YInN2 (space group R-3m) by DFT (LDA) => directionally averaged hole effective mass (harmonic mean) 0.424 mₑ
BaCu2Se2 (space group I4/mmm, No. 139) by DFT-r2SCAN => cell volume per atom 21.5 Å³/atom; vs measured: volume = 21.52 Å³/atom (diffraction)